First-principles data

rhombohedral PbHgSSe (space group R3m) by PET-OMAD-S (machine-learned potential) -> atomic volume 31.0 A^3/atom
monoclinic Nb<sub>4</sub>VC<sub>2</sub>N<sub>3</sub> (space group Cm) by PET-OMat-S (machine-learned potential) -> E<sub>form</sub> -0.79 eV/atom
TiTaSi4 (space group Pm) by LDA -> atomic volume 14.1 A^3/atom
cubic TlP (space group Pm-3m) by SevenNet-0 (machine-learned potential) -> atomic volume 22.3 A^3/atom
rhombohedral YSc<sub>4</sub>N<sub>5</sub> (space group R-3m), -0.8% biaxial strain in the (10-10) plane by GGA-PBEsol -> atomic volume 11.6 A^3/atom
orthorhombic Nb<sub>3</sub>Ru<sub>2</sub>Al<sub>3</sub> (space group Pmm2) by revTPSS -> atomic volume 15.6 A^3/atom
antifluorite Rb2Te (space group Fm-3m) by PBE0 -> calculated bandgap energy 3.15 eV; vs expt.: Rb2Te (phase not stated): band gap = 3.3 eV
tetragonal Mo<sub>4</sub>FeCoB<sub>4</sub> (space group P4/m), +2% biaxial strain in the (110) plane by MACE-MPA-0 (machine-learned potential) -> ΔE vs. the undeformed cell 13.76 meV atom⁻¹, average in-plane stress (tensile positive) 10.30 GPa
monoclinic CoPtNi<sub>2</sub>Si<sub>4</sub> (space group Pm), +1% biaxial strain in the (010) plane by GGA-PBE -> unit cell dimension a 5.306 angstrom, b-axis length 3.331 angstrom, c 11.75 angstrom, density 7.735 g/cm^3, mean nearest-neighbor separation 2.312 angstrom, shortest Co nearest-neighbour distance 2.275 angstrom
trigonal ZnGeN<sub>2</sub> (space group P3m1), on the lattice of ZnSiN2 by LDA (remark: doubtful: so small a gap may close between the k-points) -> calculated bandgap energy 0.05 eV; vs expt.: unstrained ZnGeN2 (beta-NaFeO2-type orthorhombic, Pna21): band gap = 3.4 eV (powder, UV-vis diffuse reflectance)
InBNP (space group Pmm2) by LDA (remark: doubtful: it includes the strain energy of another functional's geometry) -> E<sub>form</sub> 0.50 eV/atom
RuIr (space group P-6m2), -2% biaxial strain in the (0001) plane by PET-OMat-S (machine-learned potential) -> atomic volume 13.8 A^3/atom